At the PBE+D3(BJ) level, CsCl-type LiAg (space group Pm-3m, cubic) shows a C44 of 37.95 GPa and an isotropic Poisson ratio (VRH) of 0.333.

Experiment gives Ag (Fm-3m) a C44 of 45.5 GPa (single crystal, 298 K). At the PBEsol level, fcc Ag shows a C44 of 55.38 GPa.

According to PBE, ZnAu3 (space group Pm-3m, cubic) has a C44 of 38.39 GPa, an isotropic Poisson ratio (VRH) of 0.422, a longitudinal wave speed cL in a polycrystal of 3.211 km/s, a transverse wave speed cT in a polycrystalline solid of 1.180 km/s and an elastic Debye temperature θD of 154.2 K.

At the PET-OMat-S (machine-learned potential) level, AlTaZrC (space group P-3m1, trigonal) shows a C44 of 106.7 GPa, an isotropic Poisson ratio (VRH) of 0.225, a longitudinal wave speed cL in a polycrystal of 5.795 km/s, a transverse wave speed cT in a polycrystalline solid of 3.454 km/s and an elastic Debye temperature θD of 452.9 K.

According to r2SCAN, TiZrPb2O6 (space group R3m, rhombohedral) (remark: doubtful: the cell is unstable against strain in DFT) has a C44 of 16.46 GPa, an isotropic Poisson ratio (VRH) of 0.384, a longitudinal wave speed cL in a polycrystal of 4.675 km/s, a transverse wave speed cT in a polycrystalline solid of 2.031 km/s and an elastic Debye temperature θD of 286.7 K.

At the Stillinger-Weber (force field) level, ZnCdSe2 (space group P3m1, trigonal) shows a C44 of 24.51 GPa, an isotropic Poisson ratio (VRH) of 0.286, a longitudinal wave speed cL in a polycrystal of 4.250 km/s, a transverse wave speed cT in a polycrystalline solid of 2.328 km/s and an elastic Debye temperature θD of 263.9 K.

At the MACE-MPA-0 (machine-learned potential) level, Y2InGaO6 (space group P-6m2) shows a C44 of 85.35 GPa.

According to optB88-vdW, zinc-blende SiSn has a C44 of 46.34 GPa, an isotropic Poisson ratio (VRH) of 0.208, a Vickers hardness HV from an empirical formula of 5.704 GPa, a longitudinal wave speed cL in a polycrystal of 4.883 km/s, a transverse wave speed cT in a polycrystalline solid of 2.964 km/s and an elastic Debye temperature θD of 319.8 K.

According to PET-OMat-S (machine-learned potential), Pt2AgZn (space group P4/mmm) has a C44 of 63.79 GPa, an isotropic Poisson ratio (VRH) of 0.365, a longitudinal wave speed cL in a polycrystal of 3.852 km/s, a transverse wave speed cT in a polycrystalline solid of 1.774 km/s and an elastic Debye temperature θD of 238.2 K.

At the SevenNet-0 (machine-learned potential) level, MgBeO2 (space group P3m1, trigonal) shows a C44 of 42.15 GPa, an isotropic Poisson ratio (VRH) of 0.337, a longitudinal wave speed cL in a polycrystal of 8.446 km/s, a transverse wave speed cT in a polycrystalline solid of 4.190 km/s and an elastic Debye temperature θD of 660.2 K.

According to MS2, CsCl-type KI has a C44 of 3.94 GPa.

According to RPBE, AgInO (space group P4/mmm, tetragonal) has a C44 of 7.19 GPa.

According to PET-OMAD-S (machine-learned potential), AlLiPI (space group R3m, rhombohedral) has a C44 of 7.39 GPa, an isotropic Poisson ratio (VRH) of 0.314, a longitudinal wave speed cL in a polycrystal of 3.180 km/s, a transverse wave speed cT in a polycrystalline solid of 1.655 km/s and an elastic Debye temperature θD of 187.7 K.

According to PET-OMAD-S (machine-learned potential), ZnCuZr2Si4 (space group P-4m2, tetragonal) has a C44 of 106.4 GPa.

At the MACE-MPA-0 (machine-learned potential) level, MoSi4C5 (space group P3m1, trigonal) shows a C44 of 99.57 GPa.

At the PBE level, B2 RuTi (space group Pm-3m) shows a C44 of 86.81 GPa, an isotropic Poisson ratio (VRH) of 0.284, a longitudinal wave speed cL in a polycrystal of 6.516 km/s, a transverse wave speed cT in a polycrystalline solid of 3.577 km/s and an elastic Debye temperature θD of 485.4 K.

According to SevenNet-0 (machine-learned potential), SnMg2SiN4 (space group I-4, tetragonal) has a C44 of 111.6 GPa.

In the lab, Bi2Mg3 (P-3m1) shows a longitudinal speed of sound of 3.12 km/s (polycrystal, resonant ultrasound spectroscopy), a transverse speed of sound of 1.522 km/s (polycrystal, resonant ultrasound spectroscopy) and a Debye temperature of 175 K (single crystal, calorimetric, T^3 term of low-temperature heat capacity). At the BLYP+D3(BJ) level, α-Bi2Mg3 (space group P-3m1, trigonal) shows a C44 of 20.66 GPa, an isotropic Poisson ratio (VRH) of 0.298, a longitudinal wave speed cL in a polycrystal of 3.397 km/s, a transverse wave speed cT in a polycrystalline solid of 1.822 km/s and an elastic Debye temperature θD of 202.3 K.

At the PET-OMat-S (machine-learned potential) level, NbVCN (space group P3m1, trigonal) shows a C44 of 94.33 GPa, an isotropic Poisson ratio (VRH) of 0.304, a longitudinal wave speed cL in a polycrystal of 8.119 km/s, a transverse wave speed cT in a polycrystalline solid of 4.305 km/s and an elastic Debye temperature θD of 664.7 K.

According to MACE-MPA-0 (machine-learned potential), Fe2BiTiO6 (space group R3, rhombohedral) (remark: not the ground state) has a C44 of 21.01 GPa.

At the SevenNet-0 (machine-learned potential) level, Mo3Hf3C2N4 (space group P-3m1, trigonal) shows a C44 of 76.49 GPa, an isotropic Poisson ratio (VRH) of 0.344, a longitudinal wave speed cL in a polycrystal of 5.752 km/s, a transverse wave speed cT in a polycrystalline solid of 2.805 km/s and an elastic Debye temperature θD of 416.9 K.

In experiments on Al (Fm-3m), the C44 is 28.2 GPa (fcc, 298 K). At the revPBE+D3(BJ) level, Al (space group Fm-3m, cubic) shows a C44 of 52.62 GPa.

According to MACE-MPA-0 (machine-learned potential), AuZn3 (space group P-6m2) has a C44 of 30.11 GPa, an isotropic Poisson ratio (VRH) of 0.370, a longitudinal wave speed cL in a polycrystal of 3.230 km/s, a transverse wave speed cT in a polycrystalline solid of 1.466 km/s and an elastic Debye temperature θD of 195.9 K.

According to PET-OMat-S (machine-learned potential), Ge2SeTe (space group R-3m) has a C44 of 49.19 GPa, an isotropic Poisson ratio (VRH) of 0.245, a longitudinal wave speed cL in a polycrystal of 4.009 km/s, a transverse wave speed cT in a polycrystalline solid of 2.329 km/s and an elastic Debye temperature θD of 263.5 K.